| formula | space group | system | lab value | functional | remark | result |
|---|---|---|---|---|---|---|
| Rb2TlPO4 | #44 | constrained to the K2TlPO4 lattice | - | GW (G0W0 from r2SCAN) | - | calculated minimum direct energy gap 6.069 eV; median optical excitation energy 12.52 eV |
| Sc2Bi2Sb2S9 | #8 | - | - | HSE06+D3(BJ) | - | calculated minimum direct energy gap 1.741 eV |
| Pb4SnSe2Te3 | Imm2 | +1.5% biaxial strain in the (010) plane | - | GGA-PBEsol | - | calculated minimum direct energy gap 0.253 eV |
| SiGeO4 | I-4 | - | - | CAM-B3LYP | - | calculated minimum direct energy gap 9.980 eV; median optical excitation energy 17.55 eV |
| Ag3PS4 | #215 | - | Ag3PS4 (Pmn21): band gap 2.43 eV (powder, diffuse reflectance) | GGA-PBEsol | doubtful: the gap is so narrow that the bands may be crossed or inverted | calculated minimum direct energy gap 0.853 eV |
| SnGeS3 | - | free-standing 2D crystal, isotropic in-plane strain of +2% | - | LDA | - | calculated minimum direct energy gap 1.918 eV |
| Bi3SbSe2Te4 | #6 | - | - | HSE06+D3 | - | calculated minimum direct energy gap 0.589 eV; median optical excitation energy 2.767 eV |
| Cs3KRb2O6 | #44 | (001) in-plane biaxial strain of +2.4% | - | RS-DDH | - | calculated minimum direct energy gap 4.487 eV |
| layered hexagonal MgMoN2 | - | uniaxial [11-20] strain of +1% | - | PBEsol0 | - | calculated minimum direct energy gap 3.084 eV |
| tetragonal CaTiO3 | - | under +2.25% shear between [100] and [001] | unstrained CaTiO3 (orthorhombic perovskite, Pnma): smallest direct gap 3.5 eV (Gamma-Gamma, approximate) | mBJ | - | calculated minimum direct energy gap 3.342 eV |
| SNF | #114 | external pressure of 3 GPa | - | r2SCANh | - | calculated minimum direct energy gap 4.780 eV; median optical excitation energy 9.910 eV |
| Ba2PH | P4/nmm | on the lattice of Ba2AsH | - | GGA-PBEsol | - | calculated minimum direct energy gap 0.660 eV |
| KAsSn2O6 | #38 | external pressure of 6 GPa | - | HSE06@PBE | - | calculated minimum direct energy gap 4.321 eV |
| chalcopyrite CuAlSe2 | - | (100) in-plane biaxial strain of +1.5% | unstrained CuAlSe2 (chalcopyrite, I-42d): band gap 2.67 eV | GLLB-SC | - | calculated minimum direct energy gap 2.507 eV |
| LiNbO3-type ZnSnO3 | - | uniaxial [1-100] strain of +2.4% | unstrained ZnSnO3 (R3c): band gap 3.4 eV | HSE | - | calculated minimum direct energy gap 3.039 eV; mh* (harmonic average over directions) 2.724 m₀; energy relative to the unstrained structure 4.667 meV per atom; σ (uniaxial, tension positive) 5.656 GPa |
| Sc4TeSe5 | C2 | - | - | GW (G0W0 from HSE06) | - | calculated minimum direct energy gap 2.267 eV; median optical excitation energy 4.854 eV |